Calculated properties

[HSE] KSr₄(BO₃)₃ (Ama2, orthorhombic): calculated least direct gap = 6.02 eV [expt.: optical gap 3.91 eV (powder, 298 K, diffuse reflectance)]
[HSE] Tl₂GeAs₂S₆ (P3̄, trigonal): calculated band gap = 1.32 eV
[r²SCAN] Ba2AgScO4 (P4/mmm), (210) surface: surface energy = 0.94 J/m²
[r²SCAN] ScAl₃N₄ (Amm2, orthorhombic): net magnetic moment = 0.00 μB per atom
[r2SCANh] NaBeAsO4 (I-4): calculated least direct gap = 6.57 eV, density = 3.39 g/cm³, energy above competing phases = -67 meV/atom
[r2SCAN+rVV10] chalcopyrite silver indium telluride: formation energy = -0.33 eV per atom [expt.: formation enthalpy -115 kJ/mol (at 298 K, by electromotive force measurements)]
[r²SCAN] SrRuO4 (I41/a): bulk modulus = 73 GPa
[HSE] V₂Si₄O₁₁ (P1̄, triclinic): calculated least direct gap = 3.26 eV, density = 3.25 g/cm³, energy above competing phases = 106 meV/atom
[r²SCAN] Cr₃MnAl₂ (P4mm, tetragonal), (110) surface plane: work function = 4.63 eV
[r²SCAN] Si₂C₂H₃Cl₅ (P1̄, triclinic): formation energy = -0.85 eV per atom
[HSE] Cu₃SiO₄ (C2, monoclinic): largest atomic moment = 0.70 μB, magnetisation = 0.00 T, lead of parallel spins over the best other order = -2 meV per magnetic atom
[HSE] YAlO3 (Pnma): formation energy = -3.47 eV per atom [expt.: formation enthalpy -1813.4 kJ/mol (perovskite, 298 K)]